Computed values

[DFT-LDA] RbAsF6 [R-3]: atomic volume = 13 Å³/atom
[DFT (PBEsol)] CoIr2Ni5Si8 [Pm]: atomic volume = 12 Å³/atom
[r2SCAN meta-GGA] Ba2STe [R-3m]: atomic volume = 38 Å³/atom
[BLYP] Ge2Ru [Cmce], +1% biaxial strain in the (001) plane: atomic volume = 18 Å³/atom
[DFT (PBEsol)] ClCsO3 [Pnma], +3.6% biaxial strain in the (001) plane: atomic volume = 23 Å³/atom [lab value: unstrained ClCsO3 (R3m): volume = 19.67 Å³/atom (298 K, diffraction)]
[rev-vdW-DF2] AlMoGeN [P-6m2], at 1.5 GPa: atomic volume = 14 Å³/atom
[PET-OMat-S (machine-learned potential)] L12 NbCo3 [Pm-3m]: atomic volume = 12 Å³/atom
[DFT (PBEsol)] MnPtGe [P42/mmc]: atomic volume = 17 Å³/atom
[PET-MAD-S 1.6 (machine-learned potential)] Ag2ClBr [P4/mmm]: atomic volume = 22 Å³/atom
[DFT (PBE)] TlBi2 [P6/mmm]: atomic volume = 33 Å³/atom
[PBE+SOC] AgHgI2 [P3m1]: atomic volume = 42 Å³/atom
[DFT (PBE)] beta′-AgMg, at 8 GPa: atomic volume = 17 Å³/atom [lab value: AgMg (Pm-3m) at ambient pressure: volume = 16.85 Å³/atom (diffraction)]
[rVV10] BFeN2 [P-6m2]: atomic volume = 11 Å³/atom
[PBE+U] Na2ScMnF7 [Ima2]: atomic volume = 15 Å³/atom
[EAM (force field)] Co2AgCu [P2/m], +1.5% biaxial strain in the (001) plane: atomic volume = 13 Å³/atom
[RPBE] GeSiS4 [I-4], +1.2% uniaxial strain along [110]: atomic volume = 26 Å³/atom
[optB88-vdW] AsB2N [P-6m2]: atomic volume = 14 Å³/atom
[DFT (PBE)] Cr2Cu9Sb3 [Pm]: atomic volume = 15 Å³/atom
[MACE-MPA-0+D3(BJ) (machine-learned potential)] CdMgO4Zn2 [Amm2], +2.4% biaxial strain in the (001) plane: atomic volume = 14 Å³/atom
[MACE-MPA-0 (machine-learned potential)] Hf2N8Si3Zr [P1]: atomic volume = 12 Å³/atom
[MACE-MPA-0 (machine-learned potential)] Al4IKO6 [P6/mmm]: atomic volume = 21 Å³/atom
[DFT (PBE)] C2In2Ti3Zr3 [Pmmm]: atomic volume = 17 Å³/atom
[DFT-LDA] InLiO [P4/mmm]: atomic volume = 13 Å³/atom
[PET-MAD-S 1.6 (machine-learned potential)] MoSi2Ta [Pmm2], at 2.5 GPa: atomic volume = 15 Å³/atom